DFT results

According to vdW-DF-cx, tetragonal Eu1 Ir2 Si2 in No. 139 has a magnetic moment of 1.3 μ_B/atom. According to revPBE, skutterudite IrSb3 has a mean atomic volume of 26 Å^3/atom. In experiments on it, the volume is 24.73 Å³/atom (diffraction). At the MS2 level, pyrite-type MnSe2 in Pa-3 shows a Mn spin moment of 4.26 Bohr magnetons. In experiments on it, the ordered moment is 5 μB (cubic, for Mn, 4.2 K). At the PET-MAD, Reuss's bound at 300 K, on a structure that the potential relaxed and DFT didn't level, rock-salt LiBr in Fm-3m shows an incompressibility of 24 GPa. In the lab, it shows a bulk modulus of 23.8 GPa (NaCl structure, 298 K, adiabatic). At the PBE+U level, NbFeSb in F-43m shows a longitudinal sound speed of 5.70 km s⁻¹, a transverse sound velocity vt of 3.10 km s⁻¹ and a θ_Debye of 394 K. In experiments on it, the Debye temperature is 375 K (polycrystal, calorimetric, C/T vs T² fit below 11 K). At the r²SCAN+U with independent particles and G0W0's gap level, rhombohedral Ba3 Cr2 O8 in No. 166 (on the r2SCAN+U structure) shows a high-frequency dielectric constant ε∞ of 4.29. At the PET-MAD (a learned potential that was trained on r²SCAN), at its own relaxed structure and not DFT's level, cubic Laves phase ScIr2 shows a formation energy from the elements of -0.8 eV atom⁻¹. Experimentally, ScIr2 (Fd-3m) has a formation enthalpy of -199 kJ/mol, or -0.687 eV per atom (by direct synthesis calorimetry). According to r²SCANh, cubic B12 Zr1 in No. 225 has a unit cell dimension a of 7.382 Å. As measured, it has a = 7.412 Å (powder X-ray diffraction). According to G0W0 and the Bethe-Salpeter equation, for the lowest exciton, which may be dark or indirect, Li(H2SeO3)(HSeO3) in Pc (on the r2SCAN structure) has a calculated optical (excitonic) gap of 5.83 eV. In experiments on Li(H2SeO3)(HSeO3) (Pc), the optical gap is 4.9 eV (single crystal, 298 K, approximate value, optical absorption edge). According to r²SCAN+rVV10, RbPb2Br5 in I4/mcm has a mean atomic volume of 32 Å^3/atom. As measured, it has a volume of 32.05 Å³/atom (diffraction). According to LAK, Th3P4-type La3S4 has a magnetic moment of 0.1 μ_B/atom. At the rev-vdW-DF2 level, rhombohedral Co3 Lu1 in No. 166 shows a magnetic moment of 0.9 μ_B/atom. At the optB88-vdW level, CdI2-type TiCl2 in No. 164 shows a Ti spin moment of 1.09 Bohr magnetons. At the PBEsol level, cubic S4 Ta1 Tl3 in No. 217 shows a formation energy from the elements of -0.6 eV atom⁻¹. According to HSEsol, cubic Bi4 O12 Si3 in No. 220 has a mean atomic volume of 14 Å^3/atom. When it is measured, the volume is 14.28 Å³/atom (diffraction). At the r²SCAN with its own U and V level, ilmenite FeTiO3 in R-3 (on the r2SCAN+U structure) shows a Fe spin moment of 3.46 Bohr magnetons. As measured, it has an ordered moment of 4 μB (ilmenite, for Fe).